DFT results

Compound, Symmetry, Case, Theory, Remark, Result, experimental value
CuNbO3, C2/m, ε_biax = +3% in the (100) plane, PBEsol, -, atomic volume 14.5 Å³ per atom, unstrained CuNbO3 (C2/m): volume = 13.54 Å³/atom (diffraction)
ordered TaCuSiAs0.5P0.5, P4mm, -, PET-OMat-S (machine-learned potential), -, G_Hill 46.42 GPa; Young's modulus (Voigt–Reuss–Hill average) 126.4 GPa; elastic tensor component C11 229.0 GPa; elastic tensor component C12 148.0 GPa; elastic tensor component C13 107.5 GPa; elastic tensor component C33 201.8 GPa, -
CoNiAgIr, Pmm2, constrained to the CoNiAgCu lattice, r2SCAN, -, net spin moment 0.83 μB/atom, -
Co4Cu5, I4/mmm, -, PBEsol, without LO-TO splitting, highest phonon wavenumber at q = 0 (without LO–TO splitting) 263 1/cm, -
Nb2FeZn3, R-3m, -, PBEsol, -, calculated Eg 0.00 eV, -
ordered Cd0.2Zn0.8S0.6Te0.4, R3m, ε_biax = +0.75% in the (11-20) plane, HISS, -, calculated Eg (direct) 1.579 eV; strain energy per atom 0.975 meV atom⁻¹; mean in-plane stress σ∥ (positive = tensile) 0.859 GPa, -
CuAu-type CuInS2, -, -, PBEsol, -, atomic volume 20.8 Å³ per atom, CuInS2 (I-42d): volume = 21.20 Å³/atom (diffraction)
ordered FrAuSe0.75S0.25, Imm2, -, r2SCAN, without LO-TO splitting, highest phonon wavenumber at q = 0 (without LO–TO splitting) 324 1/cm, -
VTiSiC3, P3m1, -, r2SCAN, -, frequency of the lowest Γ-point optical mode (negative values denote imaginary frequencies) 108.0 1/cm, -
ordered Ba0.5Sr0.5IrGe3, Amm2, -, PET-OMAD-S (machine-learned potential), -, vt (polycrystal) 1.981 km/s; elastic Debye temperature θD 242.3 K, -
In5NP2As2, R3m, at 4 GPa, LDA, -, calculated Eg 0.00 eV, -
GaAl2N3, I4/mmm, -, r2SCANh, -, atomic volume 8.6 Å³ per atom, -
Na3Ag2AuF6, C2/m, -, AM05, -, atomic volume 15.5 Å³ per atom, -
ordered Ga0.25Al0.75P0.25As0.75, Cm, "-1.5% equibiaxial strain in (010), other strain components zero", r2SCAN, -, calculated Eg 1.68 eV, -
LiCuGa2Se2S2, C2, -, HSE06, -, atomic volume 21.0 Å³ per atom, -
C3Si4Ge7, R3m, -, PBEsol, -, elastic Debye temperature θD 479.4 K, -
MgAl2Se4, I-42m, -, HSE06+D3(BJ), -, calculated Eg 3.17 eV, -
CaSb2SnO6, R3, +2.25% [1-100]/[0001] shear strain, rMS-RPBEl, doubtful, strain energy per atom 0.119 meV atom⁻¹; tangential stress 0.313 GPa, -
Cu2Rh3Al5, P4/mmm, -, r2SCAN, -, "near-Fermi-level density of states (DOS, window half-width ≈ 0.2 eV) 0.261 states/eV per atom", -
ordered CdCl1.5Br0.5, Pmm2, -, r2SCAN+D3(BJ), -, average electron effective mass 0.36 m_0, -
V2MoAl, P42/mmc, -, PET-OMAD-S (machine-learned potential), -, elastic tensor component C44 63.08 GPa; polycrystalline Poisson's ratio ν (Hill average) 0.320; longitudinal sound velocity vl (polycrystalline) 6.379 km/s; vt (polycrystal) 3.283 km/s; elastic Debye temperature θD 455.0 K, -
WPd2, I4/mmm, -, PBEsol+DMFT, -, largest local d moment surviving at long times in the paramagnet 0.009 Bohr magnetons; maximum short-time (τ = 0) d-shell moment 0.827 Bohr magnetons; ratio of the quasiparticle effective mass to the band mass 1.023, -
delafossite CuAlO2, R-3m, -3% biaxial strain in the (11-20) plane, PBEsol, -, atomic volume 9.5 Å³ per atom, unstrained CuAlO2 (R-3m): volume = 10.04 Å³/atom (diffraction)
CsTlLi2Sn2S4, Cm, -, PBE0, doubtful: it relaxed to a cell whose proportions differ from the given one's by over 8%, calculated Eg 2.62 eV, -
BaIn2SnO6, R3, -, PBEsol, -, calculated Eg 1.12 eV, -
MgTiAuPt, F-43m, -, HSE06, -, calculated Eg 0.00 eV, -
ZrIrP, F-43m, -, TASK, -, directional harmonic mean hole mass ⟨1/mh*⟩⁻¹ 0.280 m_0, -
MnIrGa, I4mm, constrained to the MnCoGa lattice, OFR2, -, calculated Eg 0.00 eV, -
BeMg4SSe4, R3m, -, DD-r2SCANH, -, calculated Eg (direct) 4.515 eV, -
In2GaAs3, Imm2, -, LDA, -, formation energy from the elements -0.23 eV atom⁻¹, -
hexagonal Ni3Sn, -, ε_biax = +0.8% in the (0001) plane, r2SCAN, -, atomic volume 12.7 Å³ per atom, unstrained Ni3Sn (P63/mmc): volume = 12.89 Å³/atom (diffraction)
Sc3BiSe4Te2, Cm, -, HSE06, -, calculated Eg 1.59 eV, -